Calculated properties

| Crystal | Space group | Case | Theory | Calculated energy gap [eV] | measured |
|---|---|---|---|---|---|
| tetragonal Ti₈NiHg₃ | P4/mmm, No. 123 | - | HSE | 0.00 | - |
| monoclinic GeAsS₃ | C2/m, No. 12 | - | GW (G0W0@PBE) | 2.29 | - |
| trigonal Ta₂Sn₂S₇Se | P3m1, No. 156 | under 1 GPa pressure | DFT-LDA | 0.00 | - |
| monoclinic C₄H₆N₆O₃ | C2/c, No. 15 | under 2 GPa pressure | DD-RSH-CAM | 5.27 | - |
| L10 FeNi | P4/mmm, No. 123 | under 8 GPa pressure | GGA-PBEsol | 0.00 | - |
| monoclinic Hf₂PtGe | P2₁/m, No. 11 | lattice fixed to that of Hf₂CoGe | HSE | 0.00 | - |
| rhombohedral Be₂Zn₃S₄Te | R3m, No. 160 | - | M08-SO | 4.15 | - |
| trigonal Cs₂NaVI₆ | P3̄m1, No. 164 | - | PBEsol+DMFT | 0.47 | - |
| orthorhombic Fe₃Co₃Pt₂ | Fmmm, No. 69 | biaxially strained by -2.25% in the (010) plane, cell otherwise fixed | GGA-PBEsol | 0.00 | - |
| CrNi3As2 | Ibam | on the lattice of CrPd3As2 | r²SCAN | 0.00 | - |
| tetragonal CaMnO₂ | P4/mmm, No. 123 | lattice fixed to that of CaFeO₂ | TPSS | 0.00 | - |
| tetragonal Li₂MnCl₄ | I4̄, No. 82 | 120° spiral magnetic order | HSE | 6.01 | - |
| cubic lanthanum gallium oxide | Pm3̄m, No. 221 | - | DD-RSH-CAM | 5.59 | LaGaO3 (Pnma): band gap = 4.4 eV |
| monoclinic Cu₄AlInS₆ | Cm, No. 8 | +1% strain applied along the [001] axis | HSE | 0.00 | - |
| rhombohedral KReBr₆ | R3̄, No. 148 | under biaxial strain of -2% in the (0001) plane | GGA-PBEsol | 0.00 | - |
| rhombohedral MoAu₃ | R3̄m, No. 166 | - | r²SCAN+rVV10 | 0.00 | - |
| pyrochlore Lu₂V₂O₇ | - | under 4 GPa pressure | PBEsol+DMFT | 0.70 | - |
| trigonal InScN₂ | P3̄m1, No. 164 | - | GGA-PBEsol | 1.06 | - |
| NiCo3Ge3Si | R3 | -2.4% biaxial strain in the (10-10) plane | r²SCAN | 0.00 | - |
| trigonal HfZr₃P₄ | P3̄m1, No. 164 | - | vdW-DF | 0.00 | - |
| hexagonal RhCu₇ | P6̄m2, No. 187 | under 2.5 GPa pressure | r²SCAN | 0.00 | - |
| triclinic NbV₃O₁₀ | P1, No. 1 | - | DD-PBE0 | 2.95 | - |
| rhombohedral stannic selenide | R3̄m, No. 166 | - | HSE06+D3(BJ) | 1.31 | SnSe2 (P-3m1): band gap = 1.02 eV |
| tetragonal WCr₂PtP | P4/mmm, No. 123 | - | WC | 0.00 | - |
| cubic Ti₆PtIn | Pm3̄, No. 200 | under 1.5 GPa pressure | HISS | 0.00 | - |
| CrGaF6 | R-3 | on the lattice of CrAlF6 | RS-DDH | 7.52 | - |
| rhombohedral InSc₃N₄ | R3m, No. 160 | under biaxial strain of +2.4% in the (0001) plane | HSE | 2.74 | - |
| monoclinic ZrNb₂WC₄ | C2/m, No. 12 | - | vdW-DF-cx | 0.00 | - |
| trigonal Mg₄Zn₄S₇Se | P3m1, No. 156 | - | HSE | 3.13 | - |
| cubic Fe₁₃Ge₃ | Pm3̄m, No. 221 | - | HSE | 0.00 | - |
| tetragonal Zr₂RuPt₃Si₄ | P4̄m2, No. 115 | under 15 GPa pressure | PBEsol+DMFT | 0.00 | - |
| orthorhombic FePt₂Co | Pmmm, No. 47 | - | GGA-PBEsol | 0.00 | - |